Calculated properties

DFT (PBE) gives the (11$\bar{2}$0) Pd$_2$AgSn$_2$ surface (P3m1) (6.7 Å thick film) a theoretical band gap of 0.00 eV.
In experiments on bulk KLaTiO4 (P4/nmm), the band gap is 4.09 eV (powder). DFT-LDA predicts that the (100) surface of KLaTiO4 (P4/nmm) (9.5 Å film) has a theoretical band gap of 2.41 eV.
DFT (PBE) predicts that the (110) L10 NiPd surface (7.7 Å thick film) has a theoretical band gap of 0.00 eV.
DFT (PBE) gives the (010) Fe$_3$Pd surface (Cmmm) (8.4 Å thick film) a theoretical band gap of 0.00 eV.
PW91 predicts that the (110) Zr$_2$CN surface (P4/mmm) (13.8 Å thick film) has a theoretical band gap of 0.00 eV.
r2SCAN+rVV10 predicts that a 2D form of HfSSe (C2/m) (thickness of 2 layers) has a theoretical band gap of 1.13 eV.
TPSS gives ordered In$_{0.5}$GaAl$_{0.5}$O$_3$ (R3) a theoretical band gap of 3.06 eV.
Measurements on AlAs (zinc blende, F-43m) find a band gap of 2.15 eV (300 K, indirect). DFT-LDA gives wurtzite AlAs a theoretical band gap of 1.54 eV.